Simulation summary

Calculations on MgAu2Sn (P4/mmm) with DFT (r2SCAN) yield a density of states N(E) averaged over approximately E_F ± 0.4 eV of 0.303 states/eV per atom.
Calculations on Bi substituting for Te (site 6 of 8) in Cd3Hg5Te8 (Cm) (1 in 16) with GAM (remark: doubtful: it includes the strain energy of another functional's geometry) yield a substitutional energy of 1.3 eV.
With hybrid DFT (HSE06), we obtain for Bi(Pb) in AgPb2ClBr4 (C2/m) (1 of 6 replaced) a calculated maximum gap around the Fermi energy of 1.696 eV, a calculated E_gap (HOMO-LUMO) of 1.696 eV, a net μ_spin per cell of 1 μ_B and a maximum atom-resolved spin moment of 0.468 μ_B.
Calculations on Sn(Ga) (site 2 of 8) in ordered GaSe0.625S0.375 (P3m1) (1 of 24 replaced) with HSE06+D3(BJ) (remark: doubtful) yield a net μ_spin per cell of 1 μ_B.
With DFT (PBEsol), we obtain for YCu4As2(100) surface (P4_2/mnm) (11.0 Å thin film) a density of states N(E) averaged over approximately E_F ± 0.2 eV of 0.275 states/eV per atom.
With DFT (r2SCAN), we obtain for Mn3Pt2Ni5 (Pmmm) a lattice parameter along the a axis of 2.767 Å, a b of 3.305 Å, a lattice parameter c of 13.81 Å, a ρ of 11.16 g/cm³, a mean distance to the closest neighbouring atom of 2.547 Å and a closest atom–atom distance of 2.514 Å.
Calculations on Co(Pt)⁰ in VCo2Pt (R-3m) (supercell of 36 atoms) with DFT (PBEsol) (remark: doubtful) yield a density of states N(E) averaged over approximately E_F ± 0.4 eV of 0.774 states/eV per atom, a spin polarization near the Fermi level of -27.61 %, a net μ_spin per cell of 9.17 μ_B and a maximum atom-resolved spin moment of 0.824 μ_B.
With DFT (LDA), we obtain for Mn(0001) surface (P6_3/mmc) (9.9 Å thin film) an E_vac − E_F of 5.4 eV. Experiment gives Mn (I-43m) a work function of 4.1 eV (photoelectric).
With HISS, we obtain for Ru(Zr) in monoclinic ZrO2 (x_Ru = 6.25%) a calculated maximum gap around the Fermi energy of 3.493 eV, a calculated E_gap (HOMO-LUMO) of 3.493 eV, a net μ_spin per cell of 2 μ_B and a maximum atom-resolved spin moment of 1.346 μ_B. Measurements on undoped ZrO2 (monoclinic, P21/c) find a band gap of 5.83 eV (direct).
Calculations on Ga2Al2NP3(010) surface (Cm) (9.1 Å thin film) with DFT (r2SCAN) (remark: doubtful: the cell isn't fully relaxed) yield a specific surface energy of 0.8 J/m2.
Calculations on Ga(In) in D019 Ti3In (1 of 6 replaced) with DFT (PBEsol) yield a substitutional energy of -0.6 eV.
Calculations on NbCu2Zn3(110) surface (P4/mmm) (8.0 Å thin film) with GAM yield an E_vac − E_F of 4.2 eV.
Calculations on Al substituting for Ge (site 4 of 5) in Ge5Si2C (Pm) (5% Al) with N12 yield a density of states N(E) averaged over approximately E_F ± 0.4 eV of 0.150 states/eV per atom.
Calculations on Cu(W) in ReO3-type WO3 (1 of 8 replaced) with MS-B86bl yield a net μ_spin per cell of 2.926 μ_B and a maximum atom-resolved spin moment of 0.441 μ_B.
Calculations on Au3CuGa2(010) surface (Pmmn) (10.7 Å thin film) with DFT (PBEsol) yield an E_vac − E_F of 4.5 eV.
With hybrid DFT (HSE06), we obtain for As(S) (site 2 of 2) in a sheet of Mo3S2Se4 (x_As = 16.7%) (remark: doubtful) a VBM depth below vacuum of 5.7 eV.
With hybrid DFT (HSE06), we obtain for Ru(Bi)⁰ (site 1 of 2) in NaRuBi2O6 (R3) (supercell of 30 atoms) a density of states N(E) averaged over approximately E_F ± 0.4 eV of 0.295 states/eV per atom.
Calculations on Sc3Ga(0001) surface (P6_3/mmc) (9.8 Å thin film) with DFT (PBEsol) yield an E_vac − E_F of 3.8 eV.
With DFT (PBEsol), we obtain for BaTiN2 (P4/nmm) a calculated band gap E_g of 0.5 eV.
With HSE12s, we obtain for YC(010) surface (C2/m) (8.7 Å thin film) a calculated band gap E_g of 0.0 eV.
Calculations on Cr2FeAl(110) surface (F-43m) (4.0 Å thin film) with DFT (r2SCAN) (remark: doubtful) yield a density of states N(E) averaged over approximately E_F ± 0.2 eV of 0.671 states/eV per atom, a spin polarization near the Fermi level of 1.03 % and a maximum atom-resolved spin moment of 3.578 μ_B.
With DFT (PBEsol), we obtain for Ru2CoCu (P-6m2) a lattice parameter along the a axis of 2.615 Å and a lattice parameter c of 8.280 Å.
Calculations on HfZr2C3 (I4/mmm) with DFT (r2SCAN) yield a density of states N(E) averaged over approximately E_F ± 0.2 eV of 0.121 states/eV per atom.
Calculations on Sc3Ga2Al3N8 (P3m1) with DFT (PBEsol) yield a calculated maximum gap around the Fermi energy of 2.635 eV and a calculated E_gap (HOMO-LUMO) of 2.635 eV.
With r2SCAN+SOC, we obtain for BaInP(100) surface (P4/nmm) (11.3 Å thin film) a calculated band gap E_g of 0.0 eV.
With DFT (r2SCAN), we obtain for In(Zr) (12-fold site) in Zr5Te4 (I4/m) (1 of 15 replaced) a substitutional energy of 0.9 eV.
With DFT (LDA), we obtain for a (100)-cut slab of CoZnSn (~10 Å thick, indexed on the ordered crystal's axes, outermost Co replaced by Mn) a net magnetic moment μ of 0.4 μ_B/atom.
With r2SCAN+rVV10, we obtain for Sn substituting for Ga in hexagonal YGaO3 (P63cm) (1 in 6) a calculated maximum gap around the Fermi energy of 2.808 eV and a calculated E_gap (HOMO-LUMO) of 0.000 eV.
Calculations on AlSb(100) surface (P4_2/mnm) (15.0 Å thin film) with HISS+SOC yield a calculated band gap E_g of 0.9 eV. Experimentally, bulk AlSb (zincblende, F-43m) has a band gap of 1.58 eV (300 K).
Calculations on Al substituting for Ga in GaS (R-3m) (12.5% Al) with HSE06+D3 yield a calculated maximum gap around the Fermi energy of 2.553 eV and a calculated E_gap (HOMO-LUMO) of 2.553 eV. In the lab, GaS (3-layer polytype, R-3m) shows a band gap of 2.55 eV (film, room-temperature photoluminescence).
With DFT (r2SCAN), we obtain for AgCu3(100) surface (P4/nmm) (8.2 Å thin film) an E_vac − E_F of 4.4 eV.
Calculations on Hg2Zn2SeTe3 (P3m1) with DFT (r2SCAN) yield an E_f of -0.4 eV/atom.